Calculated properties

| compound | symmetry | functional | calculated band-gap energy [eV] | lab value |
|---|---|---|---|---|
| PbSbO2Cl | Cmcm | HSE06 hybrid DFT | 2.8 | - |
| SnCaN₂ | I-42d | HSE06 hybrid DFT | 2.4 | SnCaN2 (R-3m): band gap 2.3 eV (UV-vis diffuse reflectance) |